Computed values

LaO6PbSb [P312, No. 149], (11-20) biaxial strain, ε = +2%
functional: SCAN
average volume per atom: 15.2 Å^3/atom

As3Au4Ba2Ca2P [Cm, No. 8], at 2 GPa
functional: r²SCAN
distance from calcium to the furthest atom in its first coordination sphere: 3.240 Å
ΔV/V0: -3.067 %

AgZnAlSe3 [P1]
functional: GGA-PBEsol
theoretical band gap: 0.53 eV

GeTaTi [I4/mmm, No. 139]
functional: r2SCAN+rVV10
average volume per atom: 16.9 Å^3/atom

Hf3TaO [Pm-3m], +3% uniaxial strain along [110]
functional: GGA-PBEsol
average volume per atom: 17.3 Å^3/atom

CuAu-ordered CuInS2 [P-4m2, No. 115], lattice fixed to that of YCuS2
functional: MS1
DOS within ~0.4 eV of EF: 0.489 states/eV per atom

KNaO4Se [I-4, No. 82]
functional: SevenNet-l3i5 (machine-learned potential)
lowest zone-centre optic mode frequency (negative when imaginary): 54.80 cm^-1

ScCu2Ga [P4/mmm]
functional: optB88-vdW
DOS within ~0.2 eV of EF: 0.453 states/eV per atom
mean carrier speed at the Fermi energy: 5.306 10⁵ m/s

cubic barium fluoride [Fm-3m, No. 225], (001) biaxial strain, ε = -1%
functional: PBE0
theoretical Eg^dir: 9.809 eV
experimental value: unstrained BaF2 (Fm-3m): smallest direct gap = 11.0 eV (far-UV reflectance)

F6NiSn2 [P-3, No. 147]
functional: r2SCAN+rVV10
E_f: -2.31 eV atom⁻¹

zinc-blende aluminium phosphide [F-43m, No. 216], +1.2% [111] uniaxial strain
functional: PET-OMat-S+D3(BJ) (machine-learned potential)
average volume per atom: 20.4 Å^3/atom

MnP4Ru [P2/m, No. 10]
functional: GGA-PBEsol
average volume per atom: 13.6 Å^3/atom

Ga2In3P4Sb [R3m, No. 160], (0001) biaxial strain, ε = -0.8%
functional: r²SCAN
average volume per atom: 24.9 Å^3/atom

Ba2AlNbO6 [Fm-3m]
functional: HSEsol
remark: doubtful
effective mass of electrons: 0.91 m_e

Hf2N2O [C2/m, No. 12]
functional: vdW-DF-cx
theoretical Eg^dir: 2.145 eV

Au2BaSn [R-3m, No. 166]
functional: rev-vdW-DF2
E_f: -0.53 eV atom⁻¹

TaCuGe [P4/nmm]
functional: GGA-PBEsol
bulk modulus B0: 193 GPa

AlBP2 [R3m, No. 160], at 2 GPa
functional: HSE06
theoretical band gap: 1.27 eV

Cl6Cs2InK [R-3, No. 148]
functional: GGA-PBEsol
E_f: -1.76 eV atom⁻¹

CaTaNO2 [P4mm]
functional: SevenNet-l3i5 (machine-learned potential)
average volume per atom: 13.5 Å^3/atom

Li3PS3 [R3m, No. 160]
functional: GGA-PBEsol
remark: without LO-TO splitting
ω_max(Γ): 441 cm^-1

AlRuTa [Cmcm, No. 63]
functional: PBEsol+DMFT
largest lasting magnetic moment of any d shell in the paramagnetic regime: 0.045 μB
highest instantaneous on-site magnetic moment of the d electrons: 1.488 μB
effective mass enhancement: 1.051

C4HfMo3 [Cmmm, No. 65], lattice fixed to that of HfTa3C4
functional: r2SCAN-L
DOS within ~0.2 eV of EF: 0.611 states/eV per atom

Al2As3Ga [C222, No. 21]
functional: GFN1-xTB (tight binding)
lowest zone-centre optic mode frequency (negative when imaginary): 55.68 cm^-1